Compound	Symmetry	Case	Theory	Remark	Result	measured
In3AlSb4	Pm	neutral In-on-Al antisite, 32-atom cell	HSEsol	-	calculated largest energy gap near the Fermi level 0.643 eV; calculated energy separation between the highest filled and lowest empty states 0.643 eV	-
ilmenite-type CaSnO$_{3}$	-	Hf$_{Ca}$, 1 in 6	HSE06	-	calculated largest energy gap near the Fermi level 1.665 eV; calculated energy separation between the highest filled and lowest empty states 1.450 eV	undoped CaSnO3 (R-3): band gap = 4.4 eV (powder, optical absorption)
orthorhombic ZnInAlO$_{4}$	Cmcm	-	r²SCAN+D3(BJ)	-	calculated largest energy gap near the Fermi level 2.276 eV; calculated energy separation between the highest filled and lowest empty states 2.276 eV	-
orthorhombic KNbO$_{3}$	-	C$_{i}^{×}$, 30-atom cell	r²SCAN+D3(BJ)	doubtful	calculated largest energy gap near the Fermi level 0.953 eV	-
ecandrewsite (ZnTiO$_{3}$)	-	Ni$_{Zn}$, 25% Ni	HISS	-	calculated largest energy gap near the Fermi level 5.313 eV; calculated energy separation between the highest filled and lowest empty states 5.313 eV; total magnetic moment per cell 2 Bohr magnetons; highest spin magnetic moment among all atomic sites 1.771 Bohr magnetons	undoped ZnTiO3 (R-3): band gap = 3.1 eV
triclinic Mg$_{3}$Cd$_{3}$S$_{2}$Te$_{4}$	P1	V$_{Mg}^{×}$ (site 3 of 3), 36-atom cell	r2SCAN	-	calculated largest energy gap near the Fermi level 1.729 eV; calculated energy separation between the highest filled and lowest empty states 0.000 eV	-
monoclinic HfZr$_{4}$Se$_{10}$	C2/m	Cl$_{Se}$ (site 3 of 5), 1 in 30	HSE06+D3(BJ)	-	calculated largest energy gap near the Fermi level 0.986 eV; calculated energy separation between the highest filled and lowest empty states 0.000 eV	-
rhombohedral Sc$_{5}$In$_{3}$N$_{8}$	R3m	Ti$_{In}$ (site 1 of 3), 1 in 9	LDA	-	calculated largest energy gap near the Fermi level 0.500 eV; calculated energy separation between the highest filled and lowest empty states 0.000 eV	-
Mg5NiO6	C2/m	neutral H interstitial, 36-atom cell	HSE06	-	calculated largest energy gap near the Fermi level 3.397 eV; calculated energy separation between the highest filled and lowest empty states 3.397 eV; total magnetic moment per cell 5 Bohr magnetons; highest spin magnetic moment among all atomic sites 1.698 Bohr magnetons	-
Hf2Pt3S7Se3	-	neutral Se vacancy (site 1 of 3) in a sheet, 30-atom cell	HISS+SOC	doubtful	calculated largest energy gap near the Fermi level 1.487 eV	-
orthorhombic KThCuS$_{3}$	Cmcm	V$_{Cu}^{×}$, 36-atom cell	r²SCAN+D4	-	calculated largest energy gap near the Fermi level 2.328 eV; calculated energy separation between the highest filled and lowest empty states 0.000 eV	undoped KThCuS3 (Cmcm): optical gap = 2.95 eV (at an unstated temperature, by optical spectroscopy)
monoclinic TaAt$_{4}$	C2/m	S$_{At}$ (site 3 of 3), 1 in 24	r²SCAN+D3(BJ)	-	calculated largest energy gap near the Fermi level 0.351 eV; calculated energy separation between the highest filled and lowest empty states 0.000 eV	-
tetragonal Zn$_{5}$S$_{4}$Te	I$\bar{4}$	H$_{i}^{×}$, 30-atom cell	HSE06	doubtful	calculated largest energy gap near the Fermi level 1.361 eV	-
Al8P3As2Sb3	Cm	-	rev-vdW-DF2	-	calculated largest energy gap near the Fermi level 0.573 eV; calculated energy separation between the highest filled and lowest empty states 0.573 eV	-
triclinic AlPSSe$_{3}$	P1	-	HSE06	-	calculated largest energy gap near the Fermi level 2.568 eV; calculated energy separation between the highest filled and lowest empty states 2.568 eV	-
Sr2PbO4-type Cd$_{2}$SnO$_{4}$	-	Ca$_{Sn}$, 1 in 4	HSE06	-	calculated largest energy gap near the Fermi level 1.772 eV; calculated energy separation between the highest filled and lowest empty states 0.000 eV	-